[r2SCAN+rVV10] Br3 F3 K2 Pd1 [Fmm2]: mean atomic volume = 22.9 Å3/atom
[DFT (r2SCAN)] Bi1 Y2 [I4/mmm], non-spin-polarized: mean atomic volume = 29.5 Å3/atom
[r2SCAN+rVV10] Cl2 Sn1 [P21/c]: mean atomic volume = 29.9 Å3/atom; vs experiment: Cl2 Sn1 (Pnma): volume 26.49 Å³/atom (diffraction)
[DFT (r2SCAN)] H2 Na1 Pd2 [R-3m]: mean atomic volume = 11.7 Å3/atom
[r2SCAN+U] Br4 Cs2 F2 Mn1 [C2/m]: mean atomic volume = 32.1 Å3/atom
[r2SCAN+rVV10] Br1 C4 Tl1 [Immm]: mean atomic volume = 17.4 Å3/atom
[DFT (r2SCAN)] Ga1 Ir1 Mg2 [F-43m]: mean atomic volume = 15.6 Å3/atom
[DFT (r2SCAN)] Ba2 Bi4 Cd2 Na1 [Cmce]: mean atomic volume = 33.0 Å3/atom
[DFT (r2SCAN)] Br6 K1 Mo1 Os1 [P3m1]: mean atomic volume = 32.6 Å3/atom
[DFT (r2SCAN)] La1 Mn2 O6 Pd1 [Immm]: mean atomic volume = 10.9 Å3/atom
[DFT (PBE)] Cs2Ni2CrS4 [Cmcm]: mean atomic volume = 26.5 Å3/atom
[DFT (PBE)] perovskite DyNiO3 [Pnma]: mean atomic volume = 10.8 Å3/atom